Calculated properties

Q: What does MACE-MPA-0 (machine-learned potential) give for Ag2InGaS4 in I-4?
A: The volume is 24 Å³ per atom.

Task: estimate the PBEsol result for YSc4GaN6 in P-3m1.
Answer: volume 11 Å³ per atom

Q: What does LDA give for TiAg2Al in Fm-3m, cubic?
A: The volume is 16 Å³ per atom.

Q: What does rVV10 give for WMo2Se2Te4 in P-6m2, hexagonal?
A: The volume is 25 Å³ per atom.

Task: estimate the LDA result for SrLa2Hg3 in P4/mmm.
Answer: volume 28 Å³ per atom

Task: estimate the PET-OMAD-S (machine-learned potential) result for ZnGeSb in P-3m1, trigonal.
Answer: volume 26 Å³ per atom

Task: estimate the MACE-MPA-0 (machine-learned potential) result for In2SnGeAs2 in P1, triclinic.
Answer: volume 26 Å³ per atom

Q: What does r2SCAN give for lead metaantimonate in C2/m, monoclinic?
A: The volume is 15 Å³ per atom.
As measured, PbSb2O6 (P-31m) has a volume of 14.49 Å³/atom (diffraction).

Q: What does PBEsol give for CoPtGe2Si2 in R-3m, rhombohedral?
A: The volume is 15 Å³ per atom.

Task: estimate the PBEsol result for MgHgSe2 in I-42d, tetragonal (uniaxial [001] strain of -1%).
Answer: volume 27 Å³ per atom

Q: What does r2SCAN give for Al5P3As2 in I-4m2?
A: The volume is 21 Å³ per atom.

Q: What does r2SCAN give for Mg4SiGeO8 in F-43m, cubic?
A: The volume is 10 Å³ per atom.